* V2HfTa2C5 [Immm]: PET-OMAD-S (machine-learned potential) lowest zone-center optical phonon frequency (negative if imaginary) 100.3 1/cm
* Rb2Cs2Se3S3 (010) surface [Cm], 8.0 Å film: DFT (PBE) calculated minimum direct energy gap 1.249 eV
* HfRe2S3Se3, 2D sheet: DFT (PBE) (remark: doubtful) ionization potential (IP) 5.14 eV
* W2MoSi6, (001) slab, about 10 Å thick ({100} on the underlying tetragonal axes), with Hf for the outermost W: DFT-LDA calculated electronic band gap 0.00 eV
* PtNiAl2 (100) surface [P2_1], 4.7 Å film: DFT (PBE) (remark: doubtful: it includes the strain energy of another functional's geometry) E_surf 1.50 J m-2
* GaAl2SbAs2 [F222]: DFT (PBE) hole effective mass (harmonic mean over directions) 0.134 m_0, maximum zone-centre vibrational frequency of the computational cell 356.2 1/cm
* TiMo, (001) film, about 10 Å thick ({211} on the underlying cubic axes), with Nb for the outermost Ti: DFT (PBEsol) density of electronic states g(E) within roughly 0.2 eV on either side of the Fermi level 1.171 states/eV per atom
* cubic PbF2 (111) surface, 13.6 Å film: DFT (PBEsol) E_surf 0.23 J m-2
* SnSi4C5 [P3m1], N substituting for C (site 1 of 5), 1 in 20: DFT (PBEsol) cell length a 3.176 Å, c 13.05 Å, doped-site bond distance d_avg, averaged over the 3 nearest neighbours 1.952 Å, change in cell volume per atom -0.225 %
* Sr, (10-10) slab, about 7 Å thick, with Ca for the outermost Sr: DFT (PBEsol) (remark: doubtful) density of electronic states g(E) within roughly 0.2 eV on either side of the Fermi level 1.184 states/eV per atom
* Ti2C [I4_1/amd]: DFT (PBEsol) mass density 4.580 g/cm3, mean nearest-neighbour distance 2.084 Å, avg. distance from C to its 6 NNs 2.101 Å
* In5P3As2 (11-20) surface [R3m], 4.2 Å film: DFT (PBEsol) mean nearest-neighbour distance 2.518 Å, height difference between the highest and lowest nuclei in the film 2.838 Å, shortest nearest-neighbor distance 2.481 Å
* Ni6AuCu2Sn3 (10-10) surface [P-3m1], 7.3 Å film: r2SCAN+rVV10 electron work function 4.75 eV
* ZrTiSnSe6, I_Se center (next to 2 Sn and 1 Ti) in a sheet, 5.56% I: DFT (PBEsol) geometric thickness (center to center of the outermost atoms) 3.564 Å, doped-site bond distance d_avg, averaged over the 3 nearest neighbours 3.019 Å, relative change in area per atom 0.951 %
* 3C-SiC, neutral V_Si center, 54-atom cell, C-rich: DFT (PBEsol) defect formation energy 7.17 eV
* ScAl3N4 [Pm-3m]: DFT (PBEsol) mass density 4.108 g/cm3, mean nearest-neighbour distance 2.095 Å, cell length a 4.190 Å, avg. distance from Sc to its 6 NNs 2.095 Å, avg. distance from Al to its 6 NNs 2.095 Å
* TiTaCo6 [P4/mmm], neutral Ta_Ti center, 32-atom cell, from the pure elements: DFT-LDA defect formation energy 0.11 eV
* SrAl4 [I4/mmm], (100) surface, 4.4 Å film: DFT (PBE) electron work function 3.27 eV; vs measured: SrAl4 (body-centred tetragonal, I4/mmm): work function 3.05 eV (film, (001) face, UPS secondary electron cutoff)
* Ge3Si5 [Amm2], neutral Ge vacancy (site 1 of 2), 32-atom cell, Ge-rich: DFT (r2SCAN) (remark: doubtful) defect formation energy 3.82 eV
* TaNbC [P3m1]: DFT (PBEsol) lowest zone-center optical phonon frequency (negative if imaginary) 149.0 1/cm
* Sn2S3Te [P2_1/m]: PBE+D3(BJ) ΔEf -0.39 eV atom⁻¹
* Ti3Sn [Pm-3m], neutral V_Sn center, 32-atom cell: DFT (PBEsol) density of electronic states g(E) within roughly 0.4 eV on either side of the Fermi level 1.390 states/eV per atom
* HgZnS2 (10-10) surface [P6_3mc], 10.2 Å film: hybrid DFT (HSE06) ionization potential (IP) 6.04 eV
* Ge3Si [C2/m], Mn substituting for Si, 1 in 12: DFT (r2SCAN) cell length a 13.15 Å, unit cell dimension b 3.991 Å, c 6.863 Å, doped-site bond distance d_avg, averaged over the 4 nearest neighbours 2.443 Å, change in cell volume per atom 0.507 %
* Bi2Se3 (001) surface [Pnma], 11.4 Å film: HSE06@PBE ionization potential (IP) 5.75 eV
* CsBrF4 [Immm], neutral V_F center (site 1 of 3), 24-atom cell: DFT (PBE) total spin magnetic moment of the cell 1 μB, maximum local spin moment 0.415 μB
* ThCu2Ge2 [I4/mmm]: DFT (PBEsol) ΔEf -0.53 eV atom⁻¹
* PbTe (110) surface [Fm-3m], 9.0 Å film: RPBE electron affinity χ 3.43 eV; vs measured: PbTe (cubic, Fm-3m): electron affinity 4.6 eV (298 K)
* CsRb3As4O8 [Pm]: MACE-MPA-0+D3(BJ) (machine-learned potential) volume per atom 20.4 Å³/atom
* Sc2In2GaN5 [Cm], neutral N interstitial, 30-atom cell: DFT (PBEsol) total spin magnetic moment of the cell 1 μB, maximum local spin moment 0.157 μB
* HfZrTiN3 [Imm2], neutral V_Zr center, 30-atom cell: DFT (PBE) density of electronic states g(E) within roughly 0.4 eV on either side of the Fermi level 0.308 states/eV per atom
* HfTiSi2C4 [P3m1]: DFT (r2SCAN) calculated largest Eg near the Fermi energy 1.261 eV, calculated highest occupied to lowest unoccupied eigenvalue gap 1.261 eV